Simulation summary

## orthorhombic Ir₂Zr (#65)
PBEsol+SOC results
density of states within about 0.2 eV of the Fermi level: 0.643 states/eV per atom

## AgCu2GaO4 (I-42m)
PBEsol+SOC results
density of states within about 0.2 eV of the Fermi level: 0.479 states/eV per atom
largest spin moment on one atom: 0.562 μB
largest orbital moment on one atom, in size: 0.109 μB

## hexagonal SnOsZr (#189)
optB86b-vdW results
remark: doubtful: it includes the strain energy of another functional's geometry
formation energy: -0.27 eV per atom

## BaMg2As2O8 (R-3), at 1.5 GPa
r²SCAN results
computed band gap: 4.57 eV

## trigonal Al₂InSc₃N₆ (#156)
GW (G0W0@HSE06) results
computed band gap: 1.79 eV

## Au5Pb (R32)
PBEsol results
lowest optical phonon at the zone centre (negative if imaginary): 29.09 cm⁻¹

## KLuTe2 (R-3m)
r²SCAN results
lowest optical phonon at the zone centre (negative if imaginary): 87.29 cm⁻¹
mean electronic relative permittivity: 5.911
long-wavelength refractive index (mean over directions): 2.431
birefringence (extraordinary less ordinary index): -0.390

## rhombohedral PbSn₄SeTe₄ (#160)
r²SCAN results
mean electron effective mass: 0.22 electron masses

## cubic SnRaO₃ (#221)
PET-MAD-S 1.6 (machine-learned potential) results
remark: without LO-TO splitting
highest zone-center phonon frequency: 532 cm⁻¹

## orthorhombic Sn₃PbSe₄ (#65)
r²SCAN results
density: 6.564 g/cm³
mean distance to the nearest neighbour: 3.013 Å
lattice constant a: 8.571 Å
lattice constant b: 12.12 Å
lattice constant c: 4.284 Å
mean distance from the Se site to its 6 nearest neighbours: 3.030 Å

## hexagonal TiSi₂C₃ (#186), +3% [0001] uniaxial strain, lateral dimensions fixed
PET-MAD-S 1.6 (machine-learned potential) results
energy relative to the unstrained cell: 12.59 meV/atom
uniaxial stress, positive in tension: 11.87 GPa

## cubic PdScAs (#216)
PBEsol results
hole mass (harmonic mean over directions): 0.212 m_e
shear modulus (Hill average): 43.64 GPa
Young's modulus (Hill average): 116.8 GPa
elastic constant C11: 156.0 GPa
elastic constant C12: 102.2 GPa

## orthorhombic WSi₃C₄ (#38), -4.5% (001) biaxial strain, out-of-plane dimension fixed
GFN1-xTB (tight binding) results
remark: without LO-TO splitting
highest zone-center phonon frequency: 861 cm⁻¹

## cubic MgNiCoMn (#216)
PBEsol results
bulk modulus: 150 GPa

## hexagonal SrSiTeO₆ (#188)
r²SCAN+D3(BJ)-ATM results
mean electron effective mass: 0.56 electron masses

## hexagonal lanthanum fluoride selenide (#194)
PBEsol results
remark: without LO-TO splitting
highest zone-center phonon frequency: 306 cm⁻¹

## monoclinic Zn₂CaSr₂P₄ (#12)
r²SCAN results
highest zone-centre vibration of the computed cell: 405.5 cm⁻¹
energy of mixing from Sr3Zn2P4 and Ca3Zn2P4 in the C2/m structure: -10.86 meV/atom

## tetragonal In₆TiHfSc₄ (#139), ε_biax = +2.25% in the (001) plane
PBEsol results
lowest optical phonon at the zone centre (negative if imaginary): 67.79 cm⁻¹

## trigonal NbSnAsO₆ (#149)
r²SCAN results
mean electron effective mass: 0.96 electron masses

## WTi4C5 (I4/m)
PET-OMAD-S (machine-learned potential) results
lowest optical phonon at the zone centre (negative if imaginary): 181.7 cm⁻¹

## HfPd (P21/m)
WC results
remark: doubtful: it includes the strain energy of another functional's geometry
formation energy: -0.69 eV per atom
expt.: HfPd (Cmcm): formation enthalpy = -134.8 kJ/mol (high-temperature mixing calorimetry at 1400 K)

## rhombohedral Pb₂Ge₂STe₃ (#160), +3.6% (0001) biaxial strain, out-of-plane dimension fixed
HSE06 results
mean distance to the nearest neighbour: 2.944 Å
shortest distance from S to its first shell of neighbours: 2.858 Å
longest distance from S to its first shell of neighbours: 3.185 Å

## tetragonal Y₂MgGeN₄ (#121)
r²SCAN results
lowest optical phonon at the zone centre (negative if imaginary): 167.2 cm⁻¹
mean electronic relative permittivity: 5.709
long-wavelength refractive index (mean over directions): 2.389
birefringence (extraordinary less ordinary index): 0.049

## triclinic AuCaF₅ (#2)
PBEsol results
lowest optical phonon at the zone centre (negative if imaginary): 65.98 cm⁻¹
mean electronic relative permittivity: 2.320
long-wavelength refractive index (mean over directions): 1.523